Simulation summary

- lithium zinc bromide Li$_2$ZnBr$_4$ (Pmn2$_1$), wavelength: 1550: crystal optics for second-harmonic generation (r2SCAN+rVV10's bands, shifted to HSE06's gap) spatial walk-off in the optimum phase-matching direction for SHG of 1550 nm light 0.2 °, Δn at 1550 nm 0.014, shortest wavelength generated by phase-matched frequency doubling 732 nm
- VIrGe (Pnma): r2SCAN ρ 11.72 g/cm^3, energy relative to the most stable decomposition products 87 meV/atom, E$_{coh}$ per atom 5.70 eV per atom, density of states at the Fermi level 0.09 per eV per atom
- NaSbBr2F2 (P-1), gap: HSE06, wavelength: 589, thickness: 500: r2SCAN with independent particles and HSE06's gap, where absorption reaches 1 per μm (remark: by direct transitions alone, 0.12 eV above the indirect gap) photon energy at α = 1 × 10⁴ cm⁻¹ 4.19 eV
- Cs2ZrO3 (Cmcm): r2SCAN+rVV10 mean atomic volume 21 Å3/atom
- sodium platinum boride Na$_3$Pt$_7$B$_2$ (R$\bar{3}$m): r2SCAN electrical resistivity at 300 K 21 μΩ·cm
- CeRuRh (Imma): isotropic Eliashberg theory in PBEsol T$_c$ (isotropic Migdal–Eliashberg) 1.1 K
- Pt3V2Se8 (Pbam): r2SCAN calculated Kane energy at the minimum direct band gap 0.00 eV
- yttrium indium germanide Y$_2$In$_5$Ge (Pmmm): r2SCAN calculated energy band gap 0.0 eV
- zirconium titanium arsenide ZrTiAs (I4/mmm): r2SCAN+rVV10 mean atomic volume 18 Å3/atom
- Li$_2$S$_4$SiSr (I$\bar{4}$2m): r2SCAN inverse absorption coefficient α⁻¹ at 30.4 nm from time-dependent density functional theory 92.4 nm, inverse absorption coefficient α⁻¹ at 58.4 nm from time-dependent density functional theory 17.4 nm, reflectivity at 30.4 nm (TDDFT) 0.35 %, reflectivity at 58.4 nm (TDDFT) 4.7 %, optical penetration depth at 30.4 nm divided by that at 58.4 nm 5.3
- lead bismuth selenide Pb$_3$Bi$_2$Se$_6$ (R$\bar{3}$m): derived from perturbation theory for the dielectric response (r2SCAN) largest principal refractive index 4.28, mean Born dynamical charge on Pb 4.49 e
- half-Heusler CuMgSn: r2SCAN ρ 5.82 g/cm^3, E$_{coh}$ per atom 3.14 eV per atom, density of states at the Fermi level 0.326 per eV per atom
- GaAl2N3 (P3m1), temperature: 300: r2SCAN largest principal value of the r2SCAN BTE lattice thermal conductivity tensor at room temperature 160.37 W/(m·K), smallest principal value of the lattice thermal conductivity tensor at room temperature calculated with the r²SCAN functional 56.40 W/(m·K), maximum-to-minimum directional phonon thermal conductivity ratio at room temperature from the r²SCAN functional 2.8, lattice contribution to the thermal conductivity at room temperature (directional average, single isotope per element, r2SCAN + BTE) 133.54 W/(m·K), mean phonon Γ/ω at room temperature (r2SCAN BTE) 0.2 %, κ-weighted median phonon MFP (r2SCAN, BTE, 300 K) 149.1 nm
- NaAsSe2 (Cc): HSE06 calculated minimum direct energy gap 1.82 eV [experiment: NaAsSe2 (Pc): band gap = 1.75 eV (powder, optical absorption edge)]
- tantalum hydride TaH (P4/nmm): r2SCAN net magnetization 0.0 Bohr magnetons per atom
- GeTe (Pnma): r2SCAN+rVV10 heat of formation 0.0 eV per atom [experiment: GeTe (R3m): formation enthalpy = -49.5 kJ/mol (powder, 298 K)]